First-principles data

In the lab, AlN (P63mc) shows an ionisation energy of 9.5 eV (air-exposed epitaxial film, unchanged after sputter and anneal, synchrotron ARUPS). Within r2SCAN, zinc-blende AlN(110) (4.6-Å-thick slab) is found to have a valence band maximum below the vacuum level of 5.30 eV.
A sheet of Sn2GeSSe5 (Cm) (3 layers) was studied in PBE+D3(BJ) (remark: doubtful), where its valence band maximum below the vacuum level equals 5.88 eV.
As measured, Sn3N4 (Fd-3m) has an ionisation energy of 5.9 eV (film). Within PBEsol, the (0001) surface of β-Sn3N4 (P63/m) (8.6 Å film) is found to have a valence band maximum below the vacuum level of 5.79 eV.
wurtzite BP(11-20) (4.8-Å-thick slab) was studied in LAK, where its valence band maximum below the vacuum level equals 6.06 eV.
A sheet of HfRe2S3Se3 was studied in PBEsol (remark: doubtful), where its valence band maximum below the vacuum level equals 5.17 eV.
A sheet of CaFCl (P3m1) (1 layer) was studied in LDA (remark: doubtful), where its valence band maximum below the vacuum level equals 6.31 eV.
In the lab, BiIS (Pnma) shows an ionisation energy of 6.1 eV (approximate, BiOI contamination on sample surface). Within r2SCAN, the (010) face of demicheleite-(I) (BiIS) (6.3-Å-thick slab) is found to have a valence band maximum below the vacuum level of 5.80 eV.
Within r2SCAN+D3(BJ), an atomically thin sheet of AgBiP2Se6 (R-3, no. 148) (thickness 1 layer) (remark: doubtful) is found to have a valence band maximum below the vacuum level of 5.84 eV.
As3GaIn2(100) (I-4m2, no. 119) (6.3-Å-thick slab) was studied in r2SCAN, where its valence band maximum below the vacuum level equals 5.08 eV.
Within PBE, an atomically thin sheet of PtSe2Te2Zr (Pm, no. 6) (thickness 1 layer) (remark: doubtful) is found to have a valence band maximum below the vacuum level of 4.75 eV.
Within WC, a (11-20) film of MgCdS2 (about 8 Å thick ({110} on the underlying cubic axes)) is found to have a valence band maximum below the vacuum level of 6.28 eV.
CaMnO3(100) (Pnma, no. 62) (5.4-Å-thick slab) was studied in LDA (remark: not the ground state), where its valence band maximum below the vacuum level equals 5.50 eV.
An atomically thin sheet of Pt2S7SeSn2 (Cm, no. 8) (2-layer stack) was studied in HSE06@PBE (remark: doubtful), where its valence band maximum below the vacuum level equals 6.88 eV.
GaSe2Tl(100) (I4/mcm, no. 140) (3.9-Å-thick slab) was studied in PBEsol, where its valence band maximum below the vacuum level equals 5.32 eV.
AuS2Y(11-20) (P3m1, no. 156) (8.8-Å-thick slab) was studied in PBE, where its valence band maximum below the vacuum level equals 4.19 eV.
Experiment gives AgCl (Fm-3m) an ionisation energy of 7.55 eV (UPS). B1 AgCl(001) (22.2-Å-thick slab) was studied in PBE0@PBE, where its valence band maximum below the vacuum level equals 7.04 eV.